Q: What does r2SCAN give for SrCu2Zn9 (I4_1/amd)?
A: The mean energy for a set of vacant lattice sites is 1.19 eV.

Task: estimate the r2SCAN result for the (100) surface of Ru4Al3B2 (P4/mmm).
Answer: r2SCAN energy change on adsorption of H2O without dissociation -0.77 eV

Task: estimate the r2SCAN+rVV10 result for the neutral antimony vacancy in RbSbS2 (P-1) (Sb-rich growth conditions).
Answer: defect formation enthalpy ΔHf 2.44 eV

Q: What does r2SCAN+rVV10 give for (N3S4)(NO3) (P2_1/c)?
A: The V/N is 15.6 A^3/atom.
Experimentally, it has a volume of 16.30 Å³/atom (diffraction).

Task: estimate the r2SCAN result for Ag8Mg15Al8GeTe32 (I-4).
Answer: shear modulus 13 GPa and elastic modulus 35 GPa

Q: What does the study of adsorption in HSE06 (starting from r2SCAN's structures) give for the (10-14) surface of Y2CSe (R-3m)?
A: The HSE06 adsorption energy of CO is -2.21 eV.

Q: What does r2SCAN give for YSc5N6 (C2/m)?
A: The bulk modulus is 203 GPa.

Task: estimate the r2SCAN result for YZr2Sn (P4/mmm).
Answer: shear modulus 39 GPa and elastic modulus 100 GPa

Q: What does the study of adsorption in HSE06+D4 (starting from r2SCAN's structures) give for the (102) surface of stannite Cu2ZnSiTe4 (slab: large) (remark: at this coverage)?
A: The H* adsorption energy ΔE_ads (hybrid DFT, HSE06+D4) is -0.55 eV.

Task: estimate the r2SCAN result for Li2Mo3S4 (P1).
Answer: net spin moment 0.00 Bohr magnetons per atom

Q: What does r2SCAN+rVV10 give for Rb2Sn2O3 (R-3m)?
A: The formation energy per atom is -1.62 eV atom⁻¹.

Task: estimate the band alignment in G0W0 (on r2SCAN's bands) result for the (110) surface of Y3AlO6 (Cmc2_1).
Answer: G₀W₀ ionization energy (IE) of the lowest-energy facet 6.81 eV and EA (G0W0, most stable surface) 0.04 eV